Simulation summary

Q: What does HSE give for Ba5Hf4Zr2O17 (space group Cmmm, #65)?
A: The calculated Eg is 4.6 eV.

Q: What does G0W0 with spin-orbit coupling give for LuSF (space group P4/nmm, #129)?
A: The calculated Eg is 2.9 eV.

Task: estimate the DD-RSH-CAM with spin-orbit coupling result for BaSrPI (space group R-3m, #166).
Answer: calculated Eg 2.7 eV

Task: estimate the r2SCAN+rVV10 result for Ba2EuO3 (space group Cmcm, #63).
Answer: calculated Eg 0.0 eV

Task: estimate the r²SCAN result for NaMn2AcO6 (space group Fm-3m, #225).
Answer: calculated Eg 0.9 eV

Task: estimate the HSE result for BaBi3O5Cl (space group Cm, #8).
Answer: calculated Eg 2.9 eV

Task: estimate the r2SCAN+U result for La2NiPtO6 (space group P2_1/c, #14).
Answer: calculated Eg 2.2 eV

Q: What does HSE give for NaP2N3F2 (space group Cm, #8)?
A: The calculated Eg is 6.3 eV.

Q: What does GGA-PBE give for cubic sodium tetraselenophosphate?
A: The calculated Eg is 1.1 eV.

Task: estimate the HSE result for K2TlBiCl6 (space group P21).
Answer: calculated Eg 4.8 eV

Q: What does HSE give for Cs4Li2In2Pb7 (space group C2)?
A: The calculated Eg is 1.0 eV.

Task: estimate the HSE result for BaSrSF2 (space group P4/nmm).
Answer: calculated Eg 4.3 eV

Task: estimate the HSE result for Bi2Mn2Se5 (space group R-3m, #166).
Answer: calculated Eg 0.9 eV

Task: estimate the HSE result for Rb2PdI3Br (space group Amm2, #38).
Answer: calculated Eg 1.8 eV

Q: What does r²SCAN give for Ba5Zn5Tl (space group P-6m2, #187)?
A: The calculated Eg is 0.0 eV.

Task: estimate the r²SCAN result for LaMgBeH7 (space group P212121).
Answer: calculated Eg 3.2 eV

Task: estimate the GW (G0W0 from r2SCAN) result for KMgBi (space group P4/nmm, #129) (start: r²SCAN).
Answer: calculated Eg 1.4 eV
When it is measured, the band gap is 0.02 eV (single crystal, 5.2 K, scanning tunnelling spectroscopy).

Task: estimate the an optimally tuned hybrid with spin-orbit coupling result for Sr2Sn(OH)8 (space group P2_1/c, #14).
Answer: calculated Eg 7.7 eV

Q: What does r2SCAN+U+rVV10 give for CsFeO2 (space group I-42d)?
A: The calculated Eg is 3.6 eV.

Q: What does r²SCAN give for MgS (magnesium sulfide) (space group R3m, #160)?
A: The calculated Eg is 3.0 eV.

Task: estimate the HSE result for BaGa2SnTe6 (space group P1, #1).
Answer: calculated Eg 1.4 eV

Q: What does HSE give for berlinite AlPO4 (space group P3121)?
A: The calculated Eg is 7.6 eV.
In experiments on AlPO4 (phase not stated), the optical gap is 8.1 eV.

Task: estimate the HSE result for AgI7Br2 (space group C2, #5).
Answer: calculated Eg 1.6 eV

Q: What does r2SCAN+D4 give for SiCH5Br (space group Cmc21)?
A: The calculated Eg is 5.7 eV.